DFT results

According to HSE06, Ca2Si3O8 (C2/m) (-1% biaxial strain in the (001) plane) has an average volume per atom of 10.3 Å³/atom.

According to r2SCAN+D3(BJ), ZrTeSe4 (C2/m) (biaxial ε∥ = +1.5%, (100) plane) has an average volume per atom of 27.3 Å³/atom.

At the MACE-MPA-0 (machine-learned potential) level, wolframite-type iron(III) niobate (biaxial ε∥ = +2%, (001) plane) shows an average volume per atom of 11.7 Å³/atom. In experiments on unstrained FeNbO4 (P2/c), the volume is 10.82 Å³/atom (diffraction).

At the PBEsol level, ordered Ga0.25Al0.75As (R3m) (biaxial ε∥ = -3%, (0001) plane) shows an average volume per atom of 21.9 Å³/atom.

At the PET-OMat-S+D3(BJ) (machine-learned potential) level, SnPt2S3Se3 (P3m1) (remark: doubtful: it relaxed to a cell whose proportions differ from the given one's by over 8%) shows an average volume per atom of 20.1 Å³/atom.

At the HSE06 level, In2Zr2Se3S3 (Pm) shows an average volume per atom of 24.6 Å³/atom.

According to SevenNet-0+D3(BJ) (machine-learned potential), ordered Mg0.5Cd0.5H2F4 (F222) has an average volume per atom of 9.3 Å³/atom.

At the EAM (force field) level, PtCu3 (Pm-3m) shows an average volume per atom of 11.8 Å³/atom.